When WMoS2Se2 in Cm, monoclinic (-0.8% [010] uniaxial strain) is calculated with DFT (LDA), the calculated smallest direct gap is 1.242 eV. Experimentally, WMoS2Se2 (alloy, P63/mmc) has an optical gap of 1.74 eV (nanostructure, UV-Vis absorbance).
We ran GLLB-SC on an ultrathin sheet of NbWReS6 and found that its calculated smallest direct gap is 1.922 eV.